Computed values

1. Sb₂TeI₂O₁₅ in R3c: HSE06 hybrid DFT calculated least direct gap 2.76 eV
2. lithium platinum hydride (Li₃Pt₃H₄) in Pmmm: DFT (PBEsol) volume 9 Å³ per atom
3. boron thiophosphate (BPS₄) in I222: r2SCAN meta-GGA volume 24 Å³ per atom [observed: volume 22.15 Å³/atom (diffraction)]
4. LiTaF6 in R-3: r²SCAN, of the electrons alone, at long wavelengths refractive index 1.458, birefringence 0.002